{"compound": "zinc metagermanate ilmenite", "method": "r²SCAN", "bulk modulus [GPa]": 196}
{"compound": "tetragonal FeRh₅Ga₄", "space_group": "P4/mmm", "method": "r2SCAN, from the Fermi surface", "mean plasma frequency [eV]": 3.45}
{"compound": "cubic strontium zirconate", "method": "r²SCAN", "volume [Å³ per atom]": 14.3, "observed": "SrZrO3 (Pnma): volume = 13.79 Å³/atom (diffraction)"}
{"compound": "CNSOF5", "space_group": "P-1", "system": "(113) surface", "method": "r2SCAN+rVV10", "surface energy [J/m²]": 0.13}